{"formula": "cubic LuRuZn₄ intermetallic", "sg": "F4̄3m", "xc": "rev-vdW-DF2", "remark": "doubtful: the average over energy may be far from the value at the Fermi level itself, and can even change the other way", "density of electronic states g(E) within roughly 0.2 eV on either side of the Fermi level [states/eV per atom]": 0.611}
{"formula": "GaAl3AsSb3", "sg": "P3m1", "xc": "PBEsol", "remark": "doubtful: the k-mesh, or the interpolation on it, may be too coarse", "density of electronic states g(E) within roughly 0.2 eV on either side of the Fermi level [states/eV per atom]": 0.038}
{"formula": "tetragonal hafnium zirconium lead oxide (Hf₂ZrPbO₈)", "sg": "P4̄2m", "xc": "PBEsol", "median of the energy distribution of optical transitions [eV]": 7.538, "harmonic average of the effective mass of holes over crystal directions [m_0]": 1.735}
{"formula": "monoclinic indium oxide", "sg": "C2/m", "case": "(001) plane strained biaxially by -3%", "xc": "PBEsol", "remark": "doubtful", "harmonic average of the effective mass of holes over crystal directions [m_0]": 1.820}
{"formula": "trigonal GeBi₄Se₇", "sg": "P3̄m1", "xc": "r2SCAN+rVV10", "volume [Å³/atom]": 27.9}
{"formula": "K2NaLaF6", "sg": "I4/m", "case": "+1.5% biaxial strain in the (001) plane, other dimensions held", "xc": "HSE06", "mean nearest-neighbour distance [angstrom]": 2.401, "shortest bond length from K to its first coordination sphere [angstrom]": 2.793, "longest center-to-vertex distance in the K coordination polyhedron [angstrom]": 2.793}
{"formula": "hexagonal RbCdCO₃F", "sg": "P6̄m2", "xc": "r2SCAN", "calculated bandgap energy [eV]": 2.38, "experiment": "optical gap = 5.05 eV (powder, diffuse reflectance)"}
{"formula": "rhombohedral vanadium manganese cobalt silicide (V₂Mn₃CoSi₂)", "sg": "R3m", "xc": "HSE12s", "remark": "doubtful", "calculated bandgap energy [eV]": 1.04}
{"formula": "FePtO4", "sg": "Imm2", "xc": "HSE06", "volume [Å³/atom]": 9.7}
{"formula": "tetragonal ordered Ba₀.₈Sr₀.₂O", "sg": "I4/m", "xc": "SCAN+rVV10", "formation enthalpy [eV/atom]": -2.91}
{"formula": "rhombohedral palladium trifluoride", "sg": "R3̄c", "xc": "r2SCAN", "volume [Å³/atom]": 13.1, "experiment": "volume = 12.78 Å³/atom (diffraction)"}
{"formula": "Ba2GdNbO6", "sg": "Fm-3m", "xc": "PBEsol", "maximum spin magnetic moment on a single atom [μ_B]": 6.755}
{"formula": "Cu2ZnGeS2Te2", "sg": "C2", "case": "+1.2% biaxial strain in the (001) plane", "xc": "PBEsol", "strain-induced change in total energy [meV atom⁻¹]": 2.057, "mean in-plane stress σ_∥ (positive = tensile) [GPa]": 1.232}
{"formula": "anti-K2NiF4-type Ca₄As₂O", "case": "(100) plane strained biaxially by -1.5%", "xc": "PET-MAD-S 1.6 (machine-learned potential)", "volume [Å³/atom]": 22.0}
{"formula": "C10H18Br2N4S2Sn", "sg": "P-1", "xc": "r2SCAN+D3(BJ)", "volume [Å³/atom]": 11.1, "experiment": "volume = 11.75 Å³/atom (293 K, diffraction)"}
{"formula": "trigonal calcium magnesium copper phosphide (Ca₃Mg₂Cu₂P₄)", "sg": "P3̄m1", "xc": "MACE-MPA-0+D3(BJ) (machine-learned potential)", "formation enthalpy [eV/atom]": -0.94}